AlCu2FeO4 (P-3m1, no. 164), (10-10) in-plane biaxial strain of +2%; DFT (PBEsol); c-axis lattice parameter 11.60 angstrom; mass density 5.679 g/cm^3; nearest-neighbor distance averaged over all atoms 1.882 angstrom; d_min(Fe–first shell) 1.926 angstrom; maximum first-shell Fe–neighbour separation r_max 1.936 angstrom; lattice strain Δd/d_0 of the (10-10) planes -1.893 %
AlCaGa2Mg (I-4m2, no. 119); MACE-MPA-0 (machine-learned potential); min. optical phonon freq. at Γ (imag. as negative) 84.77 1/cm
La5PAs4 (Immm); PET-MAD-S 1.6 (machine-learned potential); bulk modulus K 61 GPa
MgZnNa4Si2Se8 (Amm2); DFT (PBEsol); electron band mass 0.21 m₀
PdNiGe (P4/nmm); DFT (LDA); formation energy from the elements -0.5 eV atom⁻¹
AlGaIn2P3Sb (Pm, no. 6), (001) in-plane biaxial strain of -0.8%; hybrid DFT (HSE06); cell parameter a 7.101 angstrom; b lattice parameter 4.106 angstrom; c-axis lattice parameter 7.198 angstrom; mass density 4.535 g/cm^3; nearest-neighbor distance averaged over all atoms 2.437 angstrom; d_min(P–first shell) 2.350 angstrom
Hg2ZnSb2 (P3m1), +0.5% biaxial strain in the (0001) plane; DFT (PBEsol); mean density of states in a window of roughly ±0.2 eV centred on E_F 0.391 states/eV per atom; energy relative to the unstrained structure 0.288 meV/atom; direction-averaged in-plane stress σ_ip (positive for tension) 0.403 GPa
AsRh2Si (Pmc2_1, no. 26); DFT (PBEsol); cell volume per atom 14 A^3/atom
orthorhombic barium disilicide (Pnma, no. 62); PBEsol+D3(BJ); theoretical minimum direct band gap 0.903 eV; vs experiment: BaSi2 (Pnma): smallest direct gap 1.39 eV (film, 500 nm, 295 K, direct absorption edge from photocurrent spectrum)
Al4InNP4 (Imm2, no. 44); SOGGA11 (remark: without LO-TO splitting); highest-frequency Γ mode without LO–TO splitting 495 1/cm
ScSiGeTaO8 (I-4m2), +0.8% biaxial strain in the (001) plane; DFT (r2SCAN); lattice strain Δd/d_0 of the (001) planes -0.493 %
SrNiYTaO6 (F-43m); PBEsol+U; total magnetic moment per atom 0.2 μB/atom